Simulation summary

At the MACE-MPA-0 (machine-learned potential) level, CuZn2As2O8 (P-1, #2) ((010)-plane biaxial strain: +2.25%) shows a total energy per atom referenced to zero strain of 4.107 meV/atom and an average in-plane stress (tensile positive) of 2.224 GPa.
At the r2SCAN level, ScInO3 (R32, #155) shows an a of 5.423 Å, a c of 14.53 Å, a ρ_calc of 5.594 g cm⁻³, a mean NN distance of 2.103 Å, a minimum first-shell coordination distance d_min of O of 2.081 Å and a distance from oxygen to the furthest atom in its first coordination sphere of 2.272 Å.
According to PBEsol, Bi2P2Te3 (R-3m, #166) has a cell volume per atom of 27 Å³/atom.
According to WC, TiWN (P3m1, #156) (remark: doubtful: it includes the strain energy of another functional's geometry) has an E_form of -0.9 eV per atom.
In experiments on GaAlO3 (alloy, R-3c), the band gap is 6.45 eV (film, XPS energy-loss onset). At the r2SCAN level, GaAlO3 (R3c, #161) ((0001)-plane biaxial strain: -1%) shows a calculated E_gap of 5.1 eV.
At the PET-OMat-S (machine-learned potential) level, CuO (P42/mmc) (+1% biaxial strain in the (001) plane) shows a total energy per atom referenced to zero strain of 1.282 meV/atom and an average in-plane stress (tensile positive) of 1.842 GPa.
At the SevenNet-0 (machine-learned potential) level, TaMoCo6 (P4/mmm, #123) shows a cell volume per atom of 12 Å³/atom.
At the PBE level, TaOS (Cmmm, #65) (at a pressure of 8 GPa) shows an a of 6.684 Å, a cell parameter along the b axis of 8.465 Å, a c of 3.172 Å, a ρ_calc of 8.474 g cm⁻³ and a mean NN distance of 2.166 Å.
At the PBE level, ordered Al0.5Ga0.5P0.75As0.25 (Pm, #6) (-0.8% [100] uniaxial strain) (remark: doubtful) shows a CBM effective mass of 0.31 m0.
According to HSE06, CdSc2SnO6 (P-6m2) (at 9 GPa) has a calculated minimum direct band gap of 0.379 eV.
At the PBEsol level, LaYLuScO6 (R3, #146) shows a hole effective mass m_h* harmonically averaged over directions of 1.298 m0.
At the r2SCAN level, ordered In0.75Al0.25N (Cm, #8) ((001)-plane biaxial strain: +0.75%) shows a hole effective mass m_h* harmonically averaged over directions of 0.293 m0, a total energy per atom referenced to zero strain of 1.113 meV/atom and an average in-plane stress (tensile positive) of 1.829 GPa.
At the PBEsol level, Ga2HgSn (Cm) shows a cell volume per atom of 22 Å³/atom.
At the PBEsol level, V2MoRu (Fm-3m) (at 3 GPa) (remark: doubtful) shows a ⟨v_F⟩ of 3.166 10⁵ m/s.
According to PBE, MoSi (Cmmm, #65) has a near-Fermi-level density of states (DOS, window half-width ≈ 0.2 eV) of 0.758 states/eV per atom and a ⟨v_F⟩ of 6.147 10⁵ m/s.
At the PBEsol level, WVN2 (P-3m1, #164) shows a near-Fermi-level density of states (DOS, window half-width ≈ 0.2 eV) of 0.483 states/eV per atom and a ⟨v_F⟩ of 5.017 10⁵ m/s.
At the PBEsol+D3 level, ordered InP0.5As0.5 (Ama2, #40) (remark: doubtful: it includes the strain energy of another functional's geometry) shows an E_form of -0.2 eV per atom.
At the PBE level, ordered Ge1.5Si1.5N4 (C2, #5) ((010)-plane biaxial strain: +1.2%) shows a CBM effective mass of 0.33 m0.
According to PBEsol, Fe3CoPt3 (Cm, #8) has a near-Fermi-level density of states (DOS, window half-width ≈ 0.2 eV) of 0.973 states/eV per atom, a spin polarization P close to the Fermi level of -47.16 % and a maximum local spin moment of 2.774 Bohr magnetons.
At the LDA level, GaScO3 (C2/m, #12) shows an E_form of -3.0 eV per atom.
According to optB88-vdW, ordered Cd0.75Hg0.25Te (Pm, #6) (+3% [010] uniaxial strain) has a total energy per atom referenced to zero strain of 2.798 meV/atom and an applied uniaxial stress (σ > 0 for tension) of 0.801 GPa.
At the PBEsol level, ordered CdS0.125Se0.875 (Pm, #6) (under +6.75% shear between [100] and [001]) shows a CBM effective mass of 0.06 m0.
At the r2SCAN level, ZnGa2As2 (Cmmm, #65) (using the MgGa2As2 cell parameters) (remark: doubtful: the k-mesh, or the interpolation on it, may be too coarse) shows a near-Fermi-level density of states (DOS, window half-width ≈ 0.2 eV) of 0.399 states/eV per atom.
According to SevenNet-0 (machine-learned potential), Ge2SiN4 (Cc) (-4.5% biaxial strain in the (010) plane) has a total energy per atom referenced to zero strain of 59.83 meV/atom and an average in-plane stress (tensile positive) of -20.50 GPa.
At the PBEsol level, wurtzite Si0.5Ge0.5 (under biaxial strain of +2.4% in the (10-10) plane, other dimensions fixed) shows a total energy per atom referenced to zero strain of 15.03 meV/atom and an average in-plane stress (tensile positive) of 4.452 GPa.
At the PBE level, Al2TaNbO8 (Cm) (-1.5% biaxial strain in the (001) plane) shows a calculated minimum direct band gap of 3.904 eV.
According to PBEsol, ordered CdS0.6Se0.4 (R3m, #160) has a ρ_calc of 5.185 g cm⁻³, a mean NN distance of 2.555 Å, an a of 4.196 Å, a c of 51.42 Å and an average distance from the Cd site to its 4 nearest neighbors of 2.571 Å.
At the SevenNet-0 (machine-learned potential) level, CsKH6HfO6 (R3) shows an E_form of -1.7 eV per atom.
At the PET-OMat-S (machine-learned potential) level, MnFe2Ni9 (Cmmm, #65) ((100)-plane biaxial strain: -1.5%) shows a total energy per atom referenced to zero strain of 5.723 meV/atom and an average in-plane stress (tensile positive) of -5.585 GPa.
At the r2SCAN+rVV10 level, ZnHgI4 (P-4m2) (-0.8% uniaxial strain along [100]) shows a total energy per atom referenced to zero strain of 0.259 meV/atom and an applied uniaxial stress (σ > 0 for tension) of -0.276 GPa.
According to PBEsol, ordered Zr0.4Ti0.6N (C2/m, #12) (at a pressure of 3 GPa) has a near-Fermi-level density of states (DOS, window half-width ≈ 0.2 eV) of 0.393 states/eV per atom.
At the PBEsol level, NiHgF3 (Pm-3m) shows a cell volume per atom of 13 Å³/atom.